Computed values

formula & space group & system & theory & remark & result & expt. \\
\hline
ordered Al$_{0.5}$Ga$_{0.5}$P$_{0.5}$As$_{0.5}$ & Pmm2, No. 25 & 1 + 1 superlattice & LDA & - & volume 21.2 Å³ per atom & - \\
Mg3S2Se & P-3m1 & - & GGA-PBE & - & volume 18.8 Å³ per atom & - \\
InTe & - & two-dimensional crystal, two layers, turned 180°, Te over Te & HSE & - & calculated smallest direct gap 1.930 eV & - \\
Ni4GaGeAl2 & P4/mmm & 2 + 2 superlattice & GGA-PBE & - & density of states within about 0.4 eV of the Fermi level 0.391 states/eV per atom & - \\
MoSeTe & - & sheet & LDA & doubtful: it includes the strain energy of another functional's geometry & energy of formation -0.40 eV per atom & - \\
Pb$_{2}$CSn & P6$_{3}$mc, No. 186 & - & LDA & - & energy of formation 0.92 eV per atom & - \\
HfS2 & - & sheet, two layers, parallel, S over Hf & LDA & - & electron affinity 5.54 eV & - \\
NiClBr & - & two-dimensional crystal, two layers, turned 180°, Cl over Ni & MS2 & doubtful & electron affinity 4.34 eV & - \\
diamond cubic Si & Fd$\bar{3}$m, No. 227 & - & GFN1-xTB (tight binding) & - & volume 22.0 Å³ per atom & volume = 20.02 Å³/atom (298 K, diffraction) \\
Cu4CoNiSn2 & C2/m & 2 + 2 superlattice & SevenNet-0 (machine-learned potential) & - & shear modulus (Hill average) 29.58 GPa; Young's modulus (Hill average) 82.54 GPa & - \\
B$_{2}$S$_{2}$Te & - & two-dimensional crystal, two layers, turned 180°, S over S & revPBE+D3(BJ) & - & density of states within about 0.2 eV of the Fermi level 0.283 states/eV per atom & - \\
HfSTe & - & two-dimensional crystal & GGA-PBEsol & - & work function 4.87 eV & - \\
BaGa$_{4}$ & I4/mmm, No. 139 & - & PET-OMAD-S (machine-learned potential) & - & volume 21.8 Å³ per atom & volume = 22.48 Å³/atom (diffraction) \\
ordered TaNbCTe$_{0.5}$S$_{0.5}$ & Pmm2, No. 25 & 1 + 1 superlattice & GGA-PBE & - & density 10.13 g/cm³; mean distance to the nearest neighbour 2.396 Å; lattice constant a 3.108 Å; lattice constant b 3.237 Å; lattice constant c 11.92 Å; mean distance from Te to its 6 nearest neighbours 2.830 Å & - \\
Zn2PBr & - & sheet, two layers, turned 180°, Br over Zn & HSE & doubtful & electron affinity 3.57 eV & - \\
NiSe & R3m & - & LAK & doubtful: it includes the strain energy of another functional's geometry & energy of formation -0.25 eV per atom & NiSe (phase not stated): formation enthalpy = -14.1 kcal/mol (298 K) \\